Simulation summary

When AlGa₂InS₆ (R3) is calculated with PW91, the enthalpy of formation is -0.6 eV/atom.

When ordered HgSe₀.₄Te₀.₆ (C2) is calculated with DFT-PBE, the a is 14.53 Å, the unit-cell edge length b is 6.513 Å, the cell parameter along the c axis is 10.27 Å, the mass per unit volume is 7.455 g cm⁻³, the nearest-neighbor distance averaged over all atoms is 2.769 Å and the conventional-cell β is 135.0 deg.

We ran rev-vdW-DF2 on a sheet of orthorhombic GeS (Pnma) (4 layers) and found that its ionisation energy is 5.1 eV. When GeS (orthorhombic layered, Pnma) is measured, the ionisation energy is 5.74 eV (XPS).

When L12 Al₃Sc(111) surface (11.8 Å film) is calculated with DFT-r2SCAN (remark: doubtful: it includes the strain energy of another functional's geometry), the specific surface energy is 1.3 J/m2.

We ran DFT-PBEsol on Hf₄Ni₄PbSi₃ (P4̄3m) and found that its a is 5.824 Å.

We ran PET-OMAD-S (machine-learned potential) on C₄MoTaV₂ (C2/m) and found that its atomic volume is 10 Å³/atom.

We ran DFT-PBEsol on Au₂InSn (Pmn2₁) and found that its a is 4.066 Å, its unit-cell edge length b is 7.576 Å, its cell parameter along the c axis is 5.520 Å, its mass per unit volume is 12.26 g cm⁻³, its nearest-neighbor distance averaged over all atoms is 2.771 Å and its shortest interatomic distance d_min is 2.766 Å.

We ran DFT-PBE on hexagonal Br₃CdCs(101̄0) surface (13.7 Å film) and found that its specific surface energy is 0.1 J/m2.

We ran optB88-vdW on the Sn_Al defect in Al₄CoNi₃ (Im3̄m) (1 in 16) and found that its DOS within ~0.4 eV of EF is 0.556 states/eV per atom, its total spin magnetic moment of the cell is 0.042 μB and its highest spin moment of any atom is 0.009 μB.

We ran PBE+D3(BJ) on WMo2VSO7 (Cm) (remark: doubtful) and found that its DOS within ~0.4 eV of EF is 0.200 states/eV per atom.

When SiTi (Fm3̄m) is calculated with DFT-PBE, the enthalpy of formation is -0.4 eV/atom. In the lab, SiTi (orthorhombic, Pnma) shows a formation enthalpy of -39.2 kcal/mol.

When Cd₂S₃Zn(112̄0) surface (P3m1) (4.1 Å film) is calculated with MACE-MPA-0 (machine-learned potential), the specific surface energy is 0.2 J/m2.